Formula; Space group; System; Theory; Computed smallest direct gap [eV]; experiment
cubic magnesium arsenide (Mg3As2); No. 224; +2.4% equibiaxial strain in (001); PBE0; 1.966; unstrained Mg3As2 (cubic, Ia-3): band gap 2.6 eV
rhombohedral Mg2STe; No. 160; -; PBEsol; 1.377; -
trigonal ScGaN2; No. 156; -; PBE; 2.467; -
Pb2AsNbO6; Pmm2; -; HSE06; 1.485; -
orthorhombic W3MoSe4Te4; No. 25; uniaxial strain ∥ [001]: -1%; rev-vdW-DF2; 0.886; -
rhombohedral GaCdInO4; No. 160; constrained to the ScCdInO4 lattice; r²SCAN0; 2.963; -
trigonal TiSi3O8; No. 156; +1.5% equibiaxial strain in (10-10); optB88-vdW; 4.114; -
hexagonal Ba3PBi; No. 187; -; HSE06@PBE; 0.985; -
MgZnO2; Pmc21; +3% uniaxial strain along [100], other dimensions held; AM05; 1.962; MgZnO2 (alloy, P63mc): band gap 4.5 eV (film)
ZrSiO4; P-6m2; on the lattice of GeSiO4; r2SCAN; 5.446; -
trigonal NaAgBr2; No. 156; constrained to the NaAgCl2 lattice; HSE06@PBE; 3.242; -
Cs3Rb5O4; Cm; Cm order with 58% unlike pairs; PBEsol; 0.522; -
tetragonal Ga2AlSbAs2; No. 119; -; GW (G₀W₀@PBEsol); 1.021; -
tetragonal Ga3Al2As3Sb2; No. 119; uniaxial strain ∥ [110]: +0.75%; PBE; 0.148; -
LuTaO4; P-4m2; at 4.5 GPa; PBE0@PBE; 5.883; -
delta-CsPbI3; Pnma; -; PBE0@PBE; 3.880; -
trigonal ScInGaN3; No. 156; uniaxial strain ∥ [1-100]: +0.75%; PBE; 0.889; -
trigonal GaAl2N3; No. 156; -3% equibiaxial strain in (0001); PBE0@PBE; 4.814; GaAl2N3 (alloy, P63mc): band gap 4.87 eV (film, optical transmittance and reflectance)
rhombohedral LaLuAl2O6; No. 155; +3% equibiaxial strain in (0001); r2SCAN; 5.346; -
triclinic Li3GaAs2Mo2O14; No. 2; -; LDA; 2.758; -
rhombohedral Pb7S4Se3; No. 160; -; AM05; 0.267; -
hexagonal AlB5N6; No. 187; -; r²SCAN+D3(BJ); 4.320; -
orthorhombic Pb2SnTiO6; No. 25; -; r2SCAN; 2.388; -
BeCd3S2Se2; P3m1; -; GW (G₀W₀@PBEsol); 1.672; -